| Formula | Space group | System | Method | Remark | Calculated direct band gap [eV] | measured |
|---|---|---|---|---|---|---|
| 2H-silicon carbide | P63mc | +1% biaxial strain in the (0001) plane | PBE0@PBE | - | 5.591 | unstrained SiC (cubic, F-43m): smallest direct gap = 6.0 eV (300 K) |
| zinc-blende GaP | F-43m | - | GW (G0W0 from PBE) | - | 2.771 | smallest direct gap = 2.77 eV (E0 transition) |
| wurtzite aluminum nitride | P63mc | - | PBEsol | - | 4.112 | band gap = 6.1 eV (direct) |
| wurtzite cadmium selenide | - | at 0.5 GPa | PBE0 | - | 2.080 | CdSe (P63mc) at ambient pressure: band gap = 1.7 eV (bulk) |
| zinc-blende ZnS | F-43m | - | HSE06 | - | 3.476 | band gap = 3.6 eV (sphalerite) |
| trigonal Al2GaN3 | P3m1 | - | PBE0 | - | 5.044 | Al2GaN3 (alloy, P63mc): band gap = 4.87 eV (film, optical transmittance and reflectance) |
| B4 magnesium oxide | - | on the lattice of ZnO | r2SCAN | - | 4.403 | unstrained MgO (magnesia, Fm-3m): band gap = 7.8 eV |
| alpha-quartz silica | P3121 | +1% biaxial strain in the (0001) plane | mBJ | - | 8.618 | unstrained SiO2 (P42/mnm): optical gap = 8.75 eV (single crystal, 290 K, optical absorption threshold) |
| rock-salt calcium sulfide | Fm-3m | -1.6% biaxial strain in the (111) plane | PBE0@PBE | - | 4.996 | unstrained CaS (Fm-3m): smallest direct gap = 5.3 eV |
| cubic KF (potassium fluoride) | Fm-3m | -1.5% biaxial strain in the (001) plane | GW (G0W0 from PBE) | - | 9.913 | unstrained KF (rocksalt, Fm-3m): band gap = 10.7 eV |
| B3 zinc oxide | - | +1.5% biaxial strain in the (001) plane, other dimensions held | HSE06@PBE | - | 2.350 | unstrained ZnO (zinc blende, F-43m): band gap = 3.27 eV |
| tetragonal Mg3O4Zn | I4/mmm | +3.6% biaxial strain in the (001) plane | PBE | - | 3.096 | - |
| rhombohedral AlBNP | R3m | - | PBE+D3(BJ) | - | 1.718 | - |
| zinc-blende indium phosphide | - | -1.5% uniaxial strain along [111] | HSE06 | - | 1.280 | unstrained InP (zincblende, F-43m): band gap = 1.34 eV (300 K, direct) |
| rhombohedral InN2Sc | R3m | +2.25% uniaxial strain along [11-20] | HSEsol | - | 2.226 | - |
| tetragonal LaPS4 | I-4 | - | r2SCAN | - | 2.367 | - |
| orthorhombic BN (boron nitride) | Fmm2 | - | HSE06 | - | 5.942 | BN (hexagonal (layered), P63/mmc): smallest direct gap = 6.42 eV (film, 300 K, photocurrent excitation spectroscopy) |
| orthorhombic Si3Sn | Fmm2 | - | PBE | doubtful: the gap is so narrow that the bands may be crossed or inverted | 0.305 | - |
| antifluorite sodium oxide | - | at 2.5 GPa | PBE0@PBE | - | 4.399 | - |
| trigonal AlBP2 | P3m1 | -3% uniaxial strain along [1-100] | r2SCAN | - | 1.457 | - |
| rock-salt CsF | Fm-3m | - | r2SCAN | - | 6.226 | - |
| trigonal CaMg2Sb2 | P-3m1 | +1% biaxial strain in the (0001) plane | WC | - | 1.179 | - |
| half-Heusler LuPtSb | F-43m | - | LDA | doubtful: the gap is so narrow that the bands may be crossed or inverted | 0.092 | - |
| dolomite-type B2MgO6Sn | - | - | HSE06@PBE | - | 5.820 | - |